Task: estimate the r²SCAN result for YSc2GaN4 in R-3m (with the lattice vectors of YSc2InN4).
Answer: theoretical direct band gap 1.884 eV

Task: estimate the GGA-PBE result for Pb3ZrTi2O9 in P4mm.
Answer: theoretical direct band gap 2.800 eV

Task: estimate the PBEsol+D3(BJ) result for wurtzite boron phosphide in P6_3mc (ε_biax = +2% in the (0001) plane, all other strains zero).
Answer: theoretical direct band gap 2.562 eV
When BP (F-43m) is measured, the smallest direct gap is 4.25 eV (film, photo- and electroreflectance).

Q: What does GGA-PBE give for Li4H3O3I in P2_1/m?
A: The theoretical direct band gap is 4.360 eV.

Task: estimate the PBE0@PBE result for LiMg14SbO16 in P4/mmm.
Answer: theoretical direct band gap 2.941 eV

Q: What does HSEsol give for Mg4HfN4 in P-43m?
A: The theoretical direct band gap is 3.913 eV.

Task: estimate the GGA-PBEsol result for Zn4Se3S in P-43m.
Answer: theoretical direct band gap 1.398 eV

Q: What does HSE06@PBE give for RbZn2BO3H2 in R32 (with the lattice vectors of RbZn2BO3F2)?
A: The theoretical direct band gap is 5.714 eV.